Calculated properties

- tetragonal LaLuCu2O2Se2 (space group P4mm), P replacing Se (PSe) (site 2 of 2), 1 in 8: HSE06 calculated largest E_g near the Fermi energy 1.805 eV, calculated gap between the highest occupied and lowest unoccupied levels 0.000 eV
- monoclinic AgHgPS4 (space group Pc): SCAN0 calculated largest E_g near the Fermi energy 3.396 eV, calculated gap between the highest occupied and lowest unoccupied levels 3.396 eV; vs experimental value: band gap 2.63 eV (optical band gap)
- vacancy-ordered double perovskite Rb2TiBr6, neutral Rb-site vacancy (VRb), 36-atom cell: DD-RSH-CAM (remark: doubtful: the k-mesh, or the interpolation on it, may be too coarse) calculated largest E_g near the Fermi energy 2.835 eV
- corundum-type In2O3, Lu replacing In (LuIn), 1 in 12: r2SCAN+D3(BJ) calculated largest E_g near the Fermi energy 1.961 eV, calculated gap between the highest occupied and lowest unoccupied levels 1.961 eV; vs experimental value: undoped In2O3 (corundum type, R-3c): band gap 3.0 eV (approximate)
- trigonal Hf2SnSSe5 (space group P3m1): r2SCAN+D3(BJ) calculated largest E_g near the Fermi energy 0.737 eV, calculated gap between the highest occupied and lowest unoccupied levels 0.737 eV
- monoclinic In6AlP4As3 (space group Cm): SCAN0 calculated largest E_g near the Fermi energy 1.800 eV, calculated gap between the highest occupied and lowest unoccupied levels 1.800 eV
- tetragonal K2TaNbO6 (space group I4mm), Hf replacing Nb (HfNb), 1 in 4: PBEsol+U calculated largest E_g near the Fermi energy 1.635 eV, calculated gap between the highest occupied and lowest unoccupied levels 0.000 eV; vs experimental value: undoped KTa0.5Nb0.5O3 (alloy): band gap 3.6 eV
- monoclinic Sc5NCl8 (space group C2/m): HSE06 calculated largest E_g near the Fermi energy 3.604 eV, calculated gap between the highest occupied and lowest unoccupied levels 0.000 eV
- tetragonal SrHfO3, vanadium replacing Sr, 1 in 8: HSE06 (remark: doubtful) calculated largest E_g near the Fermi energy 3.507 eV; vs experimental value: undoped SrHfO3 (cubic perovskite, Pm-3m): band gap 6.1 eV
- orthorhombic La2CuSbS5 (space group Ima2), Ge replacing Sb (GeSb), 1 in 4: HSE06 (remark: doubtful: a missing or small moment may come from starting with too little spin, or none) calculated largest E_g near the Fermi energy 2.284 eV, calculated gap between the highest occupied and lowest unoccupied levels 0.000 eV; vs experimental value: undoped La2CuSbS5 (Ima2): band gap 2.06 eV
- orthorhombic SbAsS3 (space group Pnma): r2SCAN+D3(BJ) calculated largest E_g near the Fermi energy 1.508 eV, calculated gap between the highest occupied and lowest unoccupied levels 1.508 eV; vs experimental value: SbAsS3 (amorphous): optical gap 1.87 eV (film, 298 K, indirect allowed Tauc fit, after 532 nm laser illumination, optical transmission)
- rhombohedral Sr4IrO6 (space group R-3c): LDA calculated largest E_g near the Fermi energy 2.140 eV, calculated gap between the highest occupied and lowest unoccupied levels 0.000 eV
- orthorhombic Sc2S2Se (space group Immm), Br replacing Se (BrSe), 1 in 7: HSE06 calculated largest E_g near the Fermi energy 2.164 eV, calculated gap between the highest occupied and lowest unoccupied levels 0.000 eV
- tetragonal Ba2ZrSnO6 (space group P4/mmm): HSE06 calculated largest E_g near the Fermi energy 5.032 eV, calculated gap between the highest occupied and lowest unoccupied levels 5.032 eV; vs experimental value: BaZr0.5Sn0.5O3 (alloy, Pm-3m): band gap 4.2 eV (UV-vis diffuse reflectance at room temperature)
- orthorhombic ordered MoS1.5Te0.5 (space group Pmc21): DD-RSH-CAM calculated largest E_g near the Fermi energy 1.204 eV, calculated gap between the highest occupied and lowest unoccupied levels 1.204 eV
- trigonal Sn3SeTe2 (space group P-3m1), S replacing Se (SSe), 1 in 4: HSE06 (remark: doubtful: the cells may differ in a second way, such as a distortion that only some of them made, so their differences needn't come from the stated change) calculated largest E_g near the Fermi energy 0.370 eV, calculated gap between the highest occupied and lowest unoccupied levels 0.370 eV
- tetragonal GaB4P4Sb (space group I-4), neutral Ga antisite on the Sb site (GaSb), 40-atom cell: HSE06 calculated largest E_g near the Fermi energy 1.277 eV, calculated gap between the highest occupied and lowest unoccupied levels 0.000 eV
- ScAlO3 perovskite (space group Pnma): MN12-SX calculated largest E_g near the Fermi energy 6.972 eV, calculated gap between the highest occupied and lowest unoccupied levels 6.972 eV
- Fischer's salt (K3CoN6O12), neutral O-site vacancy (VO), 44-atom cell: DD-RSH-CAM calculated largest E_g near the Fermi energy 5.422 eV, calculated gap between the highest occupied and lowest unoccupied levels 5.422 eV
- orthorhombic Zn2VO4 (space group Imma), Ga replacing Zn (Ga_Zn) (6-fold site), 1 in 8: HSE06 (remark: doubtful) calculated largest E_g near the Fermi energy 1.607 eV
- monoclinic SnGe6STe6 (space group Cm): HSE06 calculated largest E_g near the Fermi energy 0.712 eV, calculated gap between the highest occupied and lowest unoccupied levels 0.712 eV
- rhombohedral GeSb2Te4 (space group R3m), Tl replacing Ge (TlGe), 1 in 4: HSE06 calculated largest E_g near the Fermi energy 0.304 eV, calculated gap between the highest occupied and lowest unoccupied levels 0.000 eV
- chalcopyrite CuBSe2, Fe replacing B (FeB), 1 in 10: evGW@r2SCAN (remark: doubtful) calculated largest E_g near the Fermi energy 1.811 eV, calculated gap between the highest occupied and lowest unoccupied levels 1.811 eV
- c-Hf3N4, Mn replacing Hf (MnHf), 8.33% Mn: r²SCAN (remark: doubtful: the moment doesn't fit the electron count, so bands are partly filled on this k-mesh) calculated largest E_g near the Fermi energy 0.235 eV, calculated gap between the highest occupied and lowest unoccupied levels 0.000 eV; vs experimental value: undoped Hf3N4 (cubic (c-Hf3N4), I-43d): band gap 1.8 eV
- trigonal ScIn3Ga2N6 (space group P3m1), neutral Sc antisite on the Ga site (ScGa) (site 1 of 2), 36-atom cell: MGGAC calculated largest E_g near the Fermi energy 1.455 eV, calculated gap between the highest occupied and lowest unoccupied levels 1.455 eV
- monoclinic Rb2ThCl2I4 (space group C2/m), neutral I antisite on the Cl site (ICl), 36-atom cell: HSE06 calculated largest E_g near the Fermi energy 4.162 eV, calculated gap between the highest occupied and lowest unoccupied levels 4.162 eV
- kesterite Cu2ZnGeS4 (space group I-4), P replacing Zn (PZn), 1 in 5: HSE06 calculated largest E_g near the Fermi energy 1.135 eV, calculated gap between the highest occupied and lowest unoccupied levels 1.135 eV, net spin magnetic moment per cell 1 μB, largest on-site spin moment 0.327 μB; vs experimental value: undoped Cu2ZnGeS4 (I-4): band gap 2.25 eV (single crystal, spectroscopic ellipsometry at room temperature)
- rhombohedral In2Ga3AlN6 (space group R3), neutral Ga antisite on the In site (GaIn) (site 1 of 2), 24-atom cell: HSE06 calculated largest E_g near the Fermi energy 2.550 eV, calculated gap between the highest occupied and lowest unoccupied levels 2.550 eV
- rhombohedral ordered AlAs0.4Sb0.6 (space group R3m): LDA calculated largest E_g near the Fermi energy 0.541 eV, calculated gap between the highest occupied and lowest unoccupied levels 0.541 eV
- AcOBr (space group P4/nmm), neutral Br vacancy, 24-atom cell: r²SCAN calculated largest E_g near the Fermi energy 3.321 eV, calculated gap between the highest occupied and lowest unoccupied levels 0.558 eV
- rhombohedral GaAl4As2Sb3 (space group R3m), P replacing Sb (PSb) (next to 3 Al and 1 Ga), 1 in 12: HSE06 calculated largest E_g near the Fermi energy 1.057 eV, calculated gap between the highest occupied and lowest unoccupied levels 1.057 eV
- monoclinic ZrTe2S6 (space group C2/m), Ga replacing Te (GaTe), 1 in 6: rev-vdW-DF2 calculated largest E_g near the Fermi energy 1.001 eV, calculated gap between the highest occupied and lowest unoccupied levels 0.000 eV